Simulation summary

MgSiNSb in P3m1, #156, -2% [0001] uniaxial strain by SevenNet-0+D3(BJ) (machine-learned potential) (remark: doubtful: it relaxed to a cell whose proportions differ from the given one's by over 8%; without LO-TO splitting) -> top optical phonon 843 cm⁻¹
indium(III) phosphide (InP) in P6$_{3}$mc, #186, in the unit cell of InAs by PET-MAD-S 1.6 (machine-learned potential) (remark: without LO-TO splitting) -> top optical phonon 287 cm⁻¹ [lab value: unstrained InP (zinc blende (B3), F-43m): highest zone-centre phonon = 306.9 cm⁻¹ (confocal micro-Raman)]
ScSbSe$_{2}$Te, two-dimensional structure, in-plane strain: +1%, biaxial by LDA (remark: without LO-TO splitting) -> top optical phonon 254 cm⁻¹
Zn$_{2}$CdHgO$_{4}$ in P3m1, #156 by PET-OMat-S (machine-learned potential) (remark: without LO-TO splitting) -> top optical phonon 542 cm⁻¹
ordered Sn$_{0.75}$Si$_{0.25}$ in P6$_{3}$mc, #186 by r²SCAN (remark: without LO-TO splitting) -> top optical phonon 333 cm⁻¹
Mg$_{4}$As$_{2}$S in P4/mmm, #123 by PET-OMat-S (machine-learned potential) (remark: without LO-TO splitting) -> top optical phonon 316 cm⁻¹
AgKH$_{2}$O$_{2}$ in Pma2, #28 by SevenNet-0 (machine-learned potential) (remark: without LO-TO splitting) -> top optical phonon 3680 cm⁻¹
HfWN2 in P-6m2 by SevenNet-0 (machine-learned potential) (remark: without LO-TO splitting) -> top optical phonon 711 cm⁻¹
Sr2ScTaO6 in C2/m by GGA-PBE (remark: without LO-TO splitting) -> top optical phonon 801 cm⁻¹
zinc-blende cadmium(II) sulfide in F$\bar{4}$3m, #216, -2% [001] uniaxial strain by GGA-PBEsol (remark: without LO-TO splitting) -> top optical phonon 238 cm⁻¹ [lab value: CdS (F-43m): highest zone-centre phonon = 246 cm⁻¹ (film, 4.1 nm, 100 K, in situ resonant Raman)]
Pb$_{2}$ZrBa$_{3}$O$_{9}$ in P4/mmm, #123 by MACE-MPA-0 (machine-learned potential) (remark: without LO-TO splitting) -> top optical phonon 638 cm⁻¹
Ge3C5 in P-43m by GGA-PBE (remark: without LO-TO splitting) -> top optical phonon 811 cm⁻¹
4H-germanium carbide, (0001) biaxial strain, ε = -2% by MACE-MPA-0 (machine-learned potential) (remark: without LO-TO splitting) -> top optical phonon 703 cm⁻¹
TiZrSr$_{2}$O$_{6}$ in Fm$\bar{3}$m, #225, in the unit cell of Ba$_{2}$ZrTiO$_{6}$ by GGA-PBEsol (remark: without LO-TO splitting) -> top optical phonon 778 cm⁻¹
hcp Pd in P63/mmc, +6.75% shear strain between [1-100] and [0001] by GGA-PBEsol (remark: without LO-TO splitting) -> top optical phonon 229 cm⁻¹
ordered PbSe$_{0.5}$Te$_{0.5}$ in R$\bar{3}$m, #166, (0001) biaxial strain, ε = -0.5% by GFN1-xTB (tight binding) (remark: without LO-TO splitting) -> top optical phonon 169 cm⁻¹
InScCS in P3m1, #156 by PBE+D3(BJ) (remark: without LO-TO splitting) -> top optical phonon 616 cm⁻¹
cubic lutetium dihydride, (110) biaxial strain, ε = +1.5% by r²SCAN (remark: without LO-TO splitting) -> top optical phonon 1202 cm⁻¹ [lab value: unstrained LuH2 (Fm-3m): highest zone-centre phonon = 1200 cm⁻¹ (powder, Raman spectroscopy)]
ScBe$_{2}$N$_{2}$Cl in P$\bar{6}$m2, #187 by GGA-PBE (remark: without LO-TO splitting) -> top optical phonon 817 cm⁻¹
Ru$_{3}$PtGe$_{2}$Si$_{2}$ in Amm2, #38 by MACE-MPA-0 (machine-learned potential) (remark: without LO-TO splitting) -> top optical phonon 275 cm⁻¹
BaAl2HfO6 in R32, on the lattice of BaAl2TiO6 by GGA-PBEsol (remark: without LO-TO splitting) -> top optical phonon 768 cm⁻¹
InAl2P2Sb in P3m1 by r²SCAN+D3(BJ)-ATM (remark: without LO-TO splitting) -> top optical phonon 432 cm⁻¹
germanium monotelluride (GeTe), two-dimensional structure by MACE-MPA-0 (machine-learned potential) (remark: doubtful: it relaxed to a cell whose proportions differ from the given one's by over 8%; without LO-TO splitting) -> top optical phonon 192 cm⁻¹
ordered WSe$_{1.25}$Te$_{0.75}$ in Cm, #8 by PET-OMAD-S+D3(BJ) (machine-learned potential) (remark: without LO-TO splitting) -> top optical phonon 300 cm⁻¹
Pb3Si5 in C222 by SevenNet-l3i5 (machine-learned potential) (remark: without LO-TO splitting) -> top optical phonon 347 cm⁻¹
Cd$_{2}$MgTe$_{3}$ in Cmc2$_{1}$, #36 by GGA-PBEsol (remark: without LO-TO splitting) -> top optical phonon 255 cm⁻¹
ZnCuO$_{2}$ in P3m1, #156 by MACE-MPA-0 (machine-learned potential) (remark: without LO-TO splitting) -> top optical phonon 472 cm⁻¹
tetragonal lanthanum oxychloride in P4/nmm, #129 by GGA-PBE (remark: without LO-TO splitting) -> top optical phonon 448 cm⁻¹
SnAuLi$_{2}$ in F$\bar{4}$3m, #216 by PET-MAD-S 1.6 (machine-learned potential) (remark: without LO-TO splitting) -> top optical phonon 342 cm⁻¹
B2 nickel monoaluminide by PET-OMat-S (machine-learned potential) (remark: without LO-TO splitting) -> top optical phonon 294 cm⁻¹
Ta2RuN3 in P-6 by MACE-MPA-0 (machine-learned potential) (remark: without LO-TO splitting) -> top optical phonon 553 cm⁻¹
AlFe$_{2}$V in Fm$\bar{3}$m, #225 by GGA-PBE (remark: without LO-TO splitting) -> top optical phonon 374 cm⁻¹